LaP₃O₉·3H₂O (P-6, hexagonal); HSE06 hybrid DFT; calculated bandgap 7.39 eV
As₂BaMoO₈ (P-3, trigonal); HSE06 hybrid DFT; calculated bandgap 2.20 eV
KLi2Bi (Pmmn); HSE06 hybrid DFT; calculated bandgap 0.83 eV
Th(SeO3)2 (P21/c); HSE06 hybrid DFT; calculated bandgap 5.56 eV
Cu₄La₄O₄SSe₃ (P4mm, tetragonal); HSE06 hybrid DFT; calculated bandgap 2.76 eV
Ba₂CaTe₃ (Fddd, orthorhombic); HSE06 hybrid DFT; calculated bandgap 2.21 eV
Ni₄PtY (F-43m, cubic); r2SCAN meta-GGA; calculated bandgap 0.00 eV
Ca5Au2In (I4/mcm); r2SCAN meta-GGA; calculated bandgap 0.00 eV
CoInNiZr (F-43m, cubic); r2SCAN meta-GGA; calculated bandgap 0.00 eV
Au₄Ca₂CuGe₃ (P-4m2, tetragonal); r2SCAN meta-GGA; calculated bandgap 0.00 eV
Mg₂Pd₃Zr (P4/mmm, tetragonal); r2SCAN meta-GGA; calculated bandgap 0.00 eV
Ag3SbSe4 (I-42m); HSE06 hybrid DFT; calculated bandgap 0.51 eV
Br₃Mn (P-1, triclinic); HSE06 hybrid DFT; calculated bandgap 1.42 eV
Ba₂PdSr₂ (P4/mmm, tetragonal); r2SCAN meta-GGA; calculated bandgap 0.00 eV
C₇H₆Cu₂I₂N₂ (P2₁/c, monoclinic); HSE06 hybrid DFT; calculated bandgap 3.61 eV
CdI₂ (P-3m1, trigonal); HSE06 hybrid DFT; calculated bandgap 3.19 eV; vs experiment: CdI2 (4-layer polytype, P-3m1): band gap 3.1 eV (film, 150 nm, 295 K, optical absorption)
Cd2PbAs2 (P-3m1); HSE06 hybrid DFT; calculated bandgap 0.19 eV
Ag₂O₁₂SrV₄ (P4/nbm, tetragonal); HSE06 hybrid DFT; calculated bandgap 3.33 eV
YRhSi2 (Cmcm); r2SCAN meta-GGA; calculated bandgap 0.00 eV
K2TlCdCl5 (Immm); HSE06 hybrid DFT; calculated bandgap 5.18 eV
C₁₆H₁₈Br₂N₂Zn (P2₁/m, monoclinic); HSE06 hybrid DFT; calculated bandgap 2.69 eV
C₃₀H₄₆ (P-1, triclinic); r2SCAN+rVV10; calculated bandgap 4.47 eV
La3BiAsO (P21/m); r2SCAN+rVV10; calculated bandgap 0.00 eV
InMgScSn (Pmmm, orthorhombic); r2SCAN meta-GGA; calculated bandgap 0.00 eV
K2NaIn3Cl6 (C2/m); HSE06 hybrid DFT; calculated bandgap 3.40 eV
C₁₆H₁₄S₂ (P-1, triclinic); HSE06 hybrid DFT; calculated bandgap 4.23 eV
H₄KRbSr (I4mm, tetragonal); HSE06 hybrid DFT; calculated bandgap 4.06 eV
N₂OZr₂ (P1, triclinic); HSE06 hybrid DFT; calculated bandgap 2.80 eV
Cl₃CoFr (P6₃/mmc, hexagonal); r2SCAN+U+rVV10; calculated bandgap 3.03 eV
Ac₃B₂LiO₈ (P-3m1, trigonal); HSE06 hybrid DFT; calculated bandgap 5.86 eV
IrK₃O₅ (P3₁21, trigonal); r2SCAN meta-GGA; calculated bandgap 0.97 eV
CaSe₄Sr₃ (Cmmm, orthorhombic); GW (G₀W₀@r2SCAN); calculated bandgap 3.96 eV